DFT results

Zn(Mg) in orthorhombic magnesium germanium nitride [Pna21] (substitution level 1/8) was studied in hybrid DFT (HSE06), where its theoretical maximum bandgap in the neighbourhood of the Fermi energy equals 4.043 eV and its theoretical gap between the highest occupied and lowest unoccupied levels equals 4.043 eV. Experiment gives MgGeN2 (Pna21) a band gap of 4.28 eV (film, optical transmittance).